| Crystal | Space group | System | Functional | Remark | Result | experiment |
|---|---|---|---|---|---|---|
| CsKRb₂Mg₄Sb₄ | I4mm, tetragonal | - | HSE | - | theoretical lowest direct band-gap energy E_dir 1.691 eV | - |
| rock salt quicklime | - | at 4 GPa | HSE | - | theoretical band-gap energy 5.31 eV | CaO (Fm-3m) at ambient pressure: band gap 7.0 eV |
| Fe₈SbAs₂P | Imm2, orthorhombic | - | GGA-PBEsol | - | density of states N(E) averaged over approximately E_F ± 0.4 eV 0.962 states/eV per atom; spin polarization near E_F -49.35 %; highest Γ-point phonon frequency of the simulation cell 388.5 cm-1; max. atomic spin moment m_s 2.436 μB; E_mix (ref. Fe₄SbAs and Fe₄AsP, both Imma) 35.26 meV/atom | - |
| manganese aluminum | P4/mmm, tetragonal | at 15 GPa | HISS | - | net magnetic moment μ 1.77 Bohr magnetons per atom | - |
| Ta₂V₄AsP₅ | Cm, monoclinic | - | r²SCAN | - | ΔH_f -0.86 eV/atom | - |
| TaMo₃ | P4/mmm, tetragonal | - | r²SCAN | - | K_0 257 GPa | - |
| YIn | Cmcm, orthorhombic | - | GGA-PBEsol | - | density of states N(E) averaged over approximately E_F ± 0.2 eV 1.093 states/eV per atom; avg. Fermi velocity v_F 2.971 10⁵ m/s | - |
| In₃GaAs₄ | Pmm2, orthorhombic | - | HISS | - | volume per atom 26.4 A^3/atom | - |
| V₃SnC₂ | P6₃/mmc, hexagonal | - | GGA-PBEsol | - | K_0 198 GPa | - |
| PdCuIn₄ | P4/mmm, tetragonal | - | GGA-PBEsol | without LO-TO splitting | highest optical phonon frequency at Γ 176 cm-1 | - |
| Ga₃Al₄P₆As | R3m, rhombohedral | - | BEEF-vdW | - | conduction-band effective mass 0.37 m0 | - |
| Ti₃W | Immm, orthorhombic | - | HSE | - | theoretical band-gap energy 0.00 eV | - |
| La₆As₂SbBi₃ | C2/m, monoclinic | - | HSE | - | theoretical band-gap energy 0.00 eV | - |
| lanthanum disulfide | C2/m, monoclinic | - | r²SCAN | - | static dielectric constant κ 15.1 | - |
| HfZrMn₄ | F4̄3m, cubic | -0.5% uniaxial strain along [110] | HSE | - | theoretical band-gap energy 0.00 eV | - |
| Sr₂HgF₆ | Immm, orthorhombic | - | r2SCAN+D3(BJ)-ATM | doubtful | hole effective mass (harmonic mean over directions) 3.349 m0 | - |
| Ga₂AlN₃ | I4̄m2, tetragonal | -2.25% biaxial strain in the (110) plane, other dimensions held | r²SCAN | - | theoretical band-gap energy 3.19 eV | Ga2AlN3 (alloy, P63mc): band gap 4.09 eV (film, photoluminescence peak) |
| barium aluminate | Ama2, orthorhombic | +2% biaxial strain in the (001) plane, other dimensions held | r²SCAN | - | theoretical lowest direct band-gap energy E_dir 4.430 eV | BaAl2O4 (P63): optical gap 6.5 eV (roughly, at 10 K, by ultraviolet excitation spectroscopy, on a powder) |
| Au₂PdCuIn₂ | C2, monoclinic | - | r2SCAN-L | - | density of states N(E) averaged over approximately E_F ± 0.2 eV 0.414 states/eV per atom | - |
| MnPt₅ | Cmmm, orthorhombic | - | PBEsol+DMFT | - | largest paramagnetic-state d-shell local moment at long times 3.982 μB; largest instantaneous d-electron local moment 4.082 μB | - |
| Sn₂HfSiO₆ | R3, rhombohedral | - | GGA-PBEsol | - | conduction-band effective mass 0.97 m0 | - |
| TaMo₂N | C2/m, monoclinic | - | GGA-PBEsol | - | theoretical band-gap energy 0.00 eV | - |
| BSF | P2₁/m, monoclinic | - | rev-vdW-DF2 | - | volume per atom 14.8 A^3/atom | - |
| Zr₂MgAl | Pmmm, orthorhombic | on the lattice of Zr2ZnAl | MS-B86bl | - | density of states N(E) averaged over approximately E_F ± 0.2 eV 0.747 states/eV per atom; avg. Fermi velocity v_F 3.377 10⁵ m/s | - |
| Heusler TaCo₂Al | - | -2.25% uniaxial strain along [110], other dimensions held | PBEsol+DMFT | - | largest paramagnetic-state d-shell local moment at long times 0.460 μB; largest instantaneous d-electron local moment 1.446 μB; quasiparticle mass enhancement 1.802 | - |
| B₂NP | P3m1, trigonal | +1.5% biaxial strain in the (11-20) plane | PBEsol on HSE06 bands + spin-orbit coupling | doubtful | electron mobility (directional average, 300 K) 321.3 cm2/V·s; 300 K electron mobility averaged within the strain plane 349.5 cm2/V·s; electron mobility μ_⊥ (perpendicular to the strained plane, T = 300 K) 264.7 cm2/V·s; 300 K hole mobility μ_p, avg. over crystal directions 446.3 cm2/V·s; out-of-plane hole mobility at 300 K (normal to the strain plane) 777.7 cm2/V·s | - |
| Na₂PbCdCl₆ | R3, rhombohedral | +1% uniaxial strain along [1-100] | r²SCAN | - | lowest ω_opt(Γ) (< 0 if imaginary) 60.71 cm-1; orientationally averaged electronic relative permittivity ε_r,∞ 3.200; n_avg (long-wavelength limit, mean over directions) 1.789 | - |
| 4H-zinc sulphide | - | -1.2% uniaxial strain along [11-20] | GGA-PBEsol | without LO-TO splitting | highest optical phonon frequency at Γ 339 cm-1 | unstrained ZnS (F-43m): highest zone-centre phonon 277 cm⁻¹ (Raman scattering at room temperature) |
| K₂NaInI₄ | P2/m, monoclinic | - | AM05 | - | hole effective mass (harmonic mean over directions) 1.180 m0 | - |
| CoNi2Al3 | P-3m1 | - | r2SCAN+rVV10 | - | volume per atom 11.5 A^3/atom | - |
| Na₃LiB₂F₁₀ | C2/m, monoclinic | - | r²SCAN | doubtful: the cell and its end members may not have kept one structure | E_mix (ref. Li₂BF₅ and Na₂BF₅, both I41/amd) -1.376 meV/atom | - |
| Rh₄Ni₂AlIn₅ | I4/mmm, tetragonal | on the lattice of Co4Ni2AlIn5 | r²SCAN | - | average distance from each atom to its closest neighbor 2.616 Å; avg. NN distance at the Rh site (14 neighbors) 2.831 Å | - |